DFT results

BaMg2Rh4Ge2 (No. 123)
functional: r2SCAN
theoretical density: 7.52 g/cm3
cohesive energy of the solid: 4.52 eV/atom
N(EF): 0.33 per eV per atom

Mn4NBr5 (No. 2)
functional: r2SCAN+U+rVV10
largest site-resolved magnetic moment: 4.23 μ_B
saturation magnetic polarisation Js: 0.00 T
E(lowest non-FM order) − E(FM): -127 meV per magnetic atom

Os2Ir3Be4 (No. 139)
functional: r2SCAN
modulus of elasticity in shear: 158 GPa
Young modulus: 400 GPa

CoMnO3 (No. 161)
functional: r2SCAN+U
magnetic moment: 0.00 Bohr magnetons per atom
experiment: CoMnO3 (ilmenite, R-3): saturation moment per atom 0.144 μB (extrapolated to 0 K and infinite field)

Na2CaSb2 (No. 136)
functional: r2SCAN+rVV10
computed band gap Eg: 0.08 eV

LiLuBr4 (No. 13)
functional: HSE06
computed band gap Eg: 5.10 eV

Tl2Ba2Se3 (No. 166)
functional: r2SCAN+rVV10
ΔHf: -1.53 eV/atom

BaZr2F10 (No. 12)
functional: PBE0
mean atomic volume: 17.4 Å³/atom
experiment: BaZr2F10 (C2/c): volume 14.96 Å³/atom (diffraction)

carborundum (No. 166)
functional: PBE
ΔHf: 0.13 eV/atom
experiment: SiC (cubic, beta, F-43m): formation enthalpy -65.3 kJ/mol (298.15 K)

K3Au3Sb2 (R-3m)
functional: HSEsol
computed band gap Eg: 1.39 eV

NaHP2O6 (Cc)
functional: HSE06
computed minimum vertical gap between the valence and conduction bands: 7.35 eV

LaAuAs (P-3m1)
functional: PBE
theoretical density: 9.36 g/cm3
energy above the lowest-energy combination of other phases: 72 meV/atom
cohesive energy of the solid: 4.40 eV/atom
N(EF): 0.69 per eV per atom

Li5Fe3N4 (No. 121)
functional: r2SCAN
theoretical density: 3.80 g/cm3
cohesive energy of the solid: 3.82 eV/atom

TiTaOs2 (No. 123)
functional: PBE
theoretical density: 16.32 g/cm3
energy above the lowest-energy combination of other phases: 10 meV/atom
cohesive energy of the solid: 8.03 eV/atom
N(EF): 0.64 per eV per atom

CsAl3F10 (No. 71)
functional: r2SCAN+rVV10
bulk modulus B0: 59 GPa

ZrBrCl (No. 62)
functional: HSE06
computed minimum vertical gap between the valence and conduction bands: 1.26 eV

CdCo3S4 (P-43m)
functional: r2SCAN
largest site-resolved magnetic moment: 2.32 μ_B
saturation magnetic polarisation Js: 0.00 T
E(lowest non-FM order) − E(FM): -133 meV per magnetic atom

BaAl2Te4 (No. 40)
functional: HSE06
computed band gap Eg: 2.44 eV

Ba3Mn4As2P4 (No. 25), transition: Néel
functional: r2SCAN fit to orders
Weiss temperature θ from a fit to spin-configuration energies: -2579 K

P4TeS4 (P21)
functional: r2SCAN+D4
ΔHf: -0.09 eV/atom

α-sodium tetrahydroaluminate
functional: r2SCAN
mean atomic volume: 11.3 Å³/atom
experiment: volume 11.92 Å³/atom (diffraction)

CaZrCoSi (No. 26)
functional: r2SCAN
mean atomic volume: 21.7 Å³/atom

Ho3Au4Sb4 (I-42m)
functional: r2SCAN
theoretical density: 10.28 g/cm3
energy above the lowest-energy combination of other phases: 51 meV/atom
N(EF): 0.29 per eV per atom

Ba3AlS4I (Ima2)
functional: HSE06
computed minimum vertical gap between the valence and conduction bands: 3.42 eV